DFT results

Q: What does hybrid DFT (HSE06) give for AgPO3 (C2/c)?
A: The theoretical smallest direct gap is 4.11 eV.

Task: estimate the hybrid DFT (HSE06) result for ZnS (Pnma).
Answer: theoretical smallest direct gap 3.37 eV
Experimentally, ZnS (sphalerite, F-43m) has a band gap of 3.8 eV (p-type).

Task: estimate the hybrid DFT (HSE06) result for Na2CdSnS4 (I-4).
Answer: theoretical smallest direct gap 2.99 eV and bandgap calculated with spin–orbit coupling (SOC) 2.98 eV

Q: What does HSE06+D3 give for orthorhombic SnSe (Cmc21)?
A: The theoretical smallest direct gap is 0.79 eV, the bandgap calculated with spin–orbit coupling (SOC) is 0.54 eV, the crystal density is 6.52 g cm⁻³ and the E_hull (compound itself excluded from the hull) is 7 meV/atom.
Experiment gives SnSe (Pnma) a density of 6.18 g/cm³ (theoretical (fully dense) density). Experiment gives SnSe (orthorhombic GeS type, Pnma) a band gap of 0.9 eV. Experiment gives SnSe (orthorhombic layered, Pnma) a smallest direct gap of 1.06 eV (single crystal, 300 K, spectroscopic ellipsometry).

Task: estimate the hybrid DFT (HSE06) result for rhombohedral NaYTe2 (R-3m).
Answer: theoretical smallest direct gap 2.97 eV and bandgap calculated with spin–orbit coupling (SOC) 1.54 eV

Q: What does r²SCAN+rVV10 give for Hg3Sc2S6 (R-3)?
A: The theoretical smallest direct gap is 1.94 eV.

Q: What does hybrid DFT (HSE06) give for In10Ga4Se21 (P31c)?
A: The theoretical smallest direct gap is 1.37 eV.

Task: estimate the hybrid DFT (HSE06) result for rhombohedral AlGeTe (R-3m).
Answer: theoretical smallest direct gap 1.08 eV and bandgap calculated with spin–orbit coupling (SOC) 1.02 eV